Simulation summary

Compound & Symmetry & System & experiment & Method & Mean atomic volume [A^3/atom] \\
\hline
WHfN$_{2}$ & P3m1, no. 156 & - & - & PBE & 13 \\
Hf2ZrSe6 & P-31m & at 1.5 GPa & - & r²SCAN+rVV10 & 24 \\
fluorite CdF$_{2}$ & - & - & volume 13.03 Å³/atom (diffraction) & PBEsol+D3(BJ) & 13 \\
BVSi$_{2}$ & R3m, no. 160 & 8 GPa & - & PBE & 12 \\
Ga2AsSb & P-4m2 & - & - & PBEsol & 26 \\
PtCo2Ge6 & Immm & - & - & PET-OMat-S (machine-learned potential) & 16 \\
Co$_{3}$RhFe$_{4}$ & P4/mmm, no. 123 & 9 GPa & - & MACE-MPA-0 (machine-learned potential) & 12 \\
AgI & Fm-3m & +1.6% biaxial strain in the (001) plane & unstrained AgI (P6mm): volume 34.45 Å³/atom (diffraction) & PET-OMAD-S+D3(BJ) (machine-learned potential) & 26 \\
wurtzite SiC & - & - & volume 10.34 Å³/atom (diffraction) & PBE & 11 \\
WTaN$_{2}$ & P$\bar{3}$m1, no. 164 & - & - & SevenNet-l3i5 (machine-learned potential) & 11 \\
Mg$_{2}$Pt & Fm$\bar{3}$m, no. 225 & - & - & PET-OMat-S (machine-learned potential) & 21 \\
Cs2LiInCl6 & P4/mmm & +0.8% biaxial strain in the (001) plane & unstrained Cs2LiInCl6 (R-3m): volume 28.02 Å³/atom (diffraction) & MACE-MPA-0 (machine-learned potential) & 32 \\
HfZrO4 & Pc & - & - & PBEsol & 11 \\
In$_{2}$SrS$_{4}$ & Cccm, no. 66 & - & In2SrS4 (Fddd): volume 25.66 Å³/atom (diffraction) & PBE & 27 \\
ZrTi & Pm-3m & - & - & PBE & 20 \\
AlB7P8 & P-6m2 & at 3 GPa & - & PET-MAD-S 1.6+D3(BJ) (machine-learned potential) & 15 \\